{"compound": "Br3 Cs2 I3 Sn2", "space_group": "#47", "method": "PBE", "volume per atom [Å³ per atom]": 46}
{"compound": "ordered In₀.₂₅Ga₀.₇₅Te", "space_group": "#156", "method": "LDA", "volume per atom [Å³ per atom]": 30}
{"compound": "GaAlP2", "space_group": "P3m1", "system": "-2% uniaxial strain along [11-20]", "method": "PET-OMat-S+D3(BJ) (machine-learned potential)", "volume per atom [Å³ per atom]": 20}
{"compound": "monoclinic dirubidium molybdate", "system": "+2.25% uniaxial strain parallel to [100]", "measured": "unstrained Rb2MoO4 (C2/m): volume 20.24 Å³/atom (diffraction)", "method": "PBE", "volume per atom [Å³ per atom]": 22}
{"compound": "Sr2HfTiO6", "space_group": "Amm2", "system": "started as Amm2", "method": "SevenNet-0 (machine-learned potential)", "volume per atom [Å³ per atom]": 13}
{"compound": "Pb3 Si5", "space_group": "#25", "system": "+1% uniaxial strain parallel to [100]", "method": "PBEsol", "volume per atom [Å³ per atom]": 27}
{"compound": "lutetium orthoniobate", "space_group": "#4", "method": "SCAN", "volume per atom [Å³ per atom]": 12}
{"compound": "Ag1 Al1 Ni2", "space_group": "#216", "system": "P = 6 GPa", "method": "PBE", "volume per atom [Å³ per atom]": 13}
{"compound": "NiAs-type nickel bismuthide", "method": "PBEsol", "volume per atom [Å³ per atom]": 19}
{"compound": "S4 Se4 Ti1 W3", "space_group": "#187", "method": "GFN1-xTB (tight binding)", "volume per atom [Å³ per atom]": 18}
{"compound": "Ba2 La1 Nb1 O6", "space_group": "#12", "measured": "volume 15.61 Å³/atom (300 K, diffraction)", "method": "PBE", "volume per atom [Å³ per atom]": 17}
{"compound": "Au1 Bi1 Te2", "space_group": "#156", "method": "PET-OMat-S (machine-learned potential)", "volume per atom [Å³ per atom]": 38}